Computed values

## Li2MgCl4 (#65)
PET-MAD-S 1.6+D3(BJ) (machine-learned potential) results
V/N: 18.9 Å3/atom

## MgCdTe2 (#115)
SevenNet-0 (machine-learned potential) results
V/N: 35.4 Å3/atom

## Mg2LaBiO6 (#146), R3 atomic arrangement with 62% mixed pairs
r2SCAN meta-GGA results
V/N: 12.8 Å3/atom

## Na2Li2ZrS2O2 (#12)
MACE-MPA-0 (machine-learned potential) results
V/N: 15.4 Å3/atom

## Fe6PtPd (Fm-3m), +0.5% uniaxial strain along [001]
MACE-MPA-0 (machine-learned potential) results
V/N: 13.0 Å3/atom

## AlGa3Te3Se (#8), (001)-plane biaxial strain: -1%
HSE06+D3 results
V/N: 29.1 Å3/atom

## MgLaIrGe2 (#119), +2.4% strain applied along the [001] axis
r2SCAN meta-GGA results
V/N: 19.9 Å3/atom

## Sc2Ti2BiSb (#107)
r2SCAN meta-GGA results
V/N: 21.6 Å3/atom

## V4C2AsSe (#187)
r²SCAN+rVV10 results
V/N: 11.9 Å3/atom

## hexagonal FeGe (P6/mmm), +3% uniaxial strain along [0001]
r2SCAN meta-GGA results
V/N: 15.1 Å3/atom
experiment: unstrained FeGe (P213): volume = 12.89 Å³/atom (diffraction)

## V5Pd (#12)
r²SCAN+rVV10 results
V/N: 13.3 Å3/atom

## Ta2Co2Ag (#127)
vdW-DF3-opt2 results
V/N: 14.5 Å3/atom

## C6F4I2 (#14), pressure: 2 GPa
rVV10 results
V/N: 15.6 Å3/atom
experiment: C6F4I2 (P21/c) at ambient pressure: volume = 17.39 Å³/atom (180 K, diffraction)

## Zn2AlNO2 (#36)
r2SCAN meta-GGA results
V/N: 11.3 Å3/atom

## Ti4CuAl (#123), (110)-plane biaxial strain: +1.5%
EAM (force field) results
V/N: 17.0 Å3/atom

## A15 Mo3Sn (#223)
HSE06 hybrid DFT results
V/N: 16.3 Å3/atom

## Fe4Pt3Ni (Pmmm)
DFT (PBEsol) results
V/N: 12.8 Å3/atom

## LaAuSe2 (Pc)
r2SCAN meta-GGA results
V/N: 31.6 Å3/atom

## MgIn2HfO6 (#148)
PET-MAD-S 1.6 (machine-learned potential) results
V/N: 12.4 Å3/atom

## Sn5GeSe6 (C2/m)
DFT (PBEsol) results
V/N: 25.4 Å3/atom

## SnGe2O3 (#11)
rev-vdW-DF2 results
V/N: 15.8 Å3/atom

## C3H6N6O5 (#14), pressure: 3 GPa
HSE06+D3(BJ) results
V/N: 8.6 Å3/atom
experiment: C3H6N6O5 (P21/c) at ambient pressure: volume = 9.64 Å³/atom (173 K, diffraction)

## BaAl2Mn2O8 (P-3)
SevenNet-l3i5 (machine-learned potential) results
V/N: 16.6 Å3/atom

## FeRuIr4 (#10)
r2SCAN meta-GGA results
remark: doubtful
V/N: 13.9 Å3/atom